Calculated properties

formula & symmetry & method & result & observed \\
\hline
V & Im-3m & PET-MAD-S 1.6 (machine-learned potential) & volume 13 Å³/atom & volume 13.86 Å³/atom (diffraction) \\
TiGeO4 & C2/m & HSE06+BSE & binding energy of the lowest direct exciton 0.792 eV; energy of the lowest bright exciton 4.263 eV; refractive index at 589 nm with excitons 2.302 & - \\